First-principles data

ordered Zn₂Ge₀.₅Si₀.₅O₄ [No. 82], ε_[001] = +1.5%, uniaxial | SevenNet-l3i5+D3(BJ) (machine-learned potential) | energy relative to the unstrained cell 0.610 meV/atom | uniaxial stress, positive in tension 1.109 GPa
CrTiN₂ [No. 123] | r²SCAN | net magnetic moment 0.64 μB per atom
WVS₂Se₂ [No. 156] | vdW-DF2 | theoretical band gap 0.00 eV
Ca₃PbF₈ [No. 123], shear strain of +5.4% between the [110] and [001] directions | GGA-PBE | hole mass (harmonic mean over directions) 3.104 m_e | energy relative to the unstrained cell 3.410 meV/atom | shear stress 1.357 GPa
tetragonal zirconium(IV) oxide, ε_[001] = +1%, uniaxial | GGA-PBE | lattice constant a 3.608 Å | lattice constant c 5.319 Å | density 5.912 g/cm³ | mean distance to the nearest neighbour 2.068 Å | shortest distance from O to its first shell of neighbours 2.068 Å | longest distance from O to its first shell of neighbours 2.068 Å [experiment: unstrained ZrO2 (P42/nmc): a = 3.599, c = 5.159 Å (powder X-ray diffraction); unstrained ZrO2 (tetragonal, P42/nmc): density = 6.1 g/cm³]
Li₂CoRhO₄ [No. 12], under biaxial strain of -1% in the (100) plane | SCAN | theoretical smallest direct gap 1.776 eV
CaMg₂PBi [No. 156] | PET-OMAD-S (machine-learned potential) | bulk modulus 45 GPa
β-trigermanium tetranitride | HSE06@PBE | theoretical band gap 3.60 eV
ordered W₀.₂Mo₀.₈ [No. 87], under biaxial strain of +0.5% in the (100) plane | PET-OMat-S (machine-learned potential) | energy relative to the unstrained cell 1.065 meV/atom | mean in-plane stress, positive in tension 2.163 GPa
ordered AlTe₀.₂₅Se₀.₆₂₅S₀.₁₂₅, nanosheet | PBE+D3(BJ) | ionization potential 5.63 eV
ZrTi₅N₆ [No. 12], under biaxial strain of -2% in the (001) plane | GGA-PBE | density of states within about 0.4 eV of the Fermi level 0.417 states/eV per atom | energy relative to the unstrained cell 13.30 meV/atom | mean in-plane stress, positive in tension -10.84 GPa
LiNbSO [No. 25], ε_[100] = -1.6%, uniaxial | GGA-PBE | longest distance from S to its first shell of neighbours 2.398 Å | mean transverse strain 0.346 %
HfVO₄ [No. 4], alternating spin-up and spin-down (010) planes | LDA | theoretical band gap 0.00 eV
ordered Cu₂Sb₀.₂₅As₀.₇₅ [No. 38] | r²SCAN | longest distance from Cu to its first shell of neighbours 2.773 Å
S (elemental sulfur) [No. 154], (0001)-plane biaxial strain: +1.5%, cell clamped out of plane | HSE06@PBE | theoretical smallest direct gap 3.179 eV
Sr₂In₂AlPb [No. 156] | LDA | volume 28.0 Å³ per atom
LiAg₃Cl₄ [No. 12], under biaxial strain of +1.5% in the (001) plane | GGA-PBE (remark: doubtful) | hole mass (harmonic mean over directions) 1.004 m_e
Ta₂WTiO₈ [No. 6] | PW91 | volume 11.5 Å³ per atom
NbVN2 [P-62m] | GGA-PBEsol | formation energy -1.30 eV per atom
Pt2Ni2SiGe3 [Pm], +1.2% uniaxial strain along [010] | GGA-PBE | volume 15.1 Å³ per atom
Mo2S3Se, sheet, on the lattice of Sn2S3Se | GGA-PBE (remark: doubtful) | density of states within about 0.2 eV of the Fermi level 0.622 states/eV per atom
HfNbW₂Si₄ [No. 25] | AM05 | density of states within about 0.2 eV of the Fermi level 0.431 states/eV per atom
ordered Mg₀.₅Zn₀.₅O [No. 31], under biaxial strain of +2% in the (001) plane | GGA-PBE | volume 12.5 Å³ per atom
Ni3Si [Pm-3m], +1.2% biaxial strain in the (111) plane | PET-OMat-S (machine-learned potential) | lowest optical phonon at the zone centre (negative if imaginary) 179.5 cm⁻¹